Calculated properties

chromium silicide CrSi2 (P6422) by PET-OMat-S (machine-learned potential) → stiffness matrix element C44 134.7 GPa, ν_VRH 0.218, polycrystalline longitudinal sound velocity 8.695 km/s, polycrystalline transverse sound velocity 5.222 km/s, Debye temperature (elastic) 753.8 K; vs experiment: C44 = 149.1 GPa (single crystal), Poisson's ratio = 0.18, Debye temperature = 793 K (single crystal, from elastic constants, from the single-crystal elastic constants of Nakamura)
Ta4MoC5 (R-3m), -0.75% biaxial strain in the (10-10) plane by PBEsol → volume per atom 10.7 Å^3/atom
Ga5P4As (Cm) by GFN1-xTB (tight binding) → bulk modulus B_0 67 GPa
Fe2Co3Pt3 (P-4m2), -1.2% uniaxial strain along [001] by PBE → magnetic moment per atom 1.49 μ_B/atom
TiVSe2Te2, sheet, -1% biaxial strain in its plane by PBE → DOS near E_F (about ±0.2 eV) 0.546 states/eV per atom, spin polarization near the Fermi level 35.32 %, maximum spin magnetic moment on a single atom 1.113 μ_B
Co2PtNi5 intermetallic (Cmmm) by PBE → DOS near E_F (about ±0.2 eV) 1.416 states/eV per atom, spin polarization near the Fermi level -76.62 %, maximum spin magnetic moment on a single atom 1.757 μ_B
defect stannite ZnIn2Se4 by r2SCAN → crystallographic density D_x 5.258 g/cm^3, mean NN distance 2.510 angstrom, cell parameter a 5.809 angstrom, c-axis lattice parameter 11.44 angstrom, smallest separation between any indium atom and another atom 2.607 angstrom; vs experiment: a = 5.71, c = 11.449 Å (defect zincblende, MgIn2Te4 type); ZnIn2Se4 (tetragonal, I-4): density = 5.36 g/cm³ (directly measured, not X-ray)
PbFCl-type PbFI by HSE06@PBE → theoretical E_g 2.72 eV
mullite-type Bi2Al4O9, +1% biaxial strain in the (001) plane by PBEsol → longest O–neighbour distance in the first coordination sphere 2.162 angstrom, strain component in the direction normal to (001) -0.481 %
B3N2P (Imm2) by LDA → theoretical minimum direct energy gap 0.499 eV
CoNi4Cu5 (P-6m2) by PBEsol (remark: doubtful) → magnetic moment per atom 0.17 μ_B/atom
Li2CdPb intermetallic (Fm-3m), on the lattice of Li2CdSb by PBEsol → theoretical E_g 0.00 eV